Simulation summary

Formula, Space group, System, measured, Method, Remark, Volume [Å³ per atom]
CrPt₂Sn, #225, -, -, MACE-MPA-0 (machine-learned potential), not the ground state, 17.2
V₂S₃, #167, -, -, DFT (PBEsol), -, 15.0
D023 Pd₃In, -, ε_biax = -1% in the (001) plane, -, DFT (r2SCAN), -, 16.0
ordered Si₀.₁₂₅Ge₀.₈₇₅, #115, under 4.5 GPa, -, PET-OMat-S (machine-learned potential), -, 21.9
Pt₂Ge₃Se₅, #166, -, -, DFT (PBEsol), -, 19.4
Zr₃VIn₂C₂, #156, -, -, SevenNet-l3i5 (machine-learned potential), -, 17.3
Zn₅SnSe₄Te₂, #25, -, -, PET-MAD-S 1.6 (machine-learned potential), -, 22.2
PbGe₃Te₄, #160, under 3 GPa, -, MS2, -, 26.5
BAl₄P₄As, #160, -, -, DFT (r2SCAN), -, 19.2
NbAs₂, #12, -, "volume = 18.01 Å³/atom (295 K, diffraction)", DFT (r2SCAN), -, 18.2
LiNa2F4, Fd-3m, -, -, DFT (LDA), -, 12.0
FeBiO₄, #88, under 1.5 GPa, -, MACE-MPA-0 (machine-learned potential), doubtful: this method may have relaxed the cell to another structure than the given one, 11.6
NbPt₃S₈, #164, ε_biax = +1.2% in the (0001) plane, -, GFN1-xTB (tight binding), doubtful: it relaxed to a cell whose proportions differ from the given one's by over 8%, 16.5
Fe₅PdNi₆, #65, -3% axial strain in the [100] direction, -, DFT (PBEsol), -, 11.1
AgGaSe2, Cm, -, AgGaSe2 (I-42d): volume = 24.26 Å³/atom (diffraction), DFT (PBEsol), -, 24.9
NiCu2Al3, P4/mmm, -, -, DFT (r2SCAN), -, 12.5